According to r2SCAN meta-GGA, RbCuHfTe₃ (P2₁/m, No. 11) has a volume of 32 Å³ per atom.

At the QSGW with the vertex level, spinel MgSc2Se4 (Fd-3m) shows a band gap by QSGW with the vertex of 2.79 eV and a least direct gap by QSGW with the vertex of 2.79 eV. Experiment gives it an optical gap of 2.3 eV (a weak edge, below a stronger one near 2.8 eV, at 295 K, from a Tauc plot of absorption, on a powder).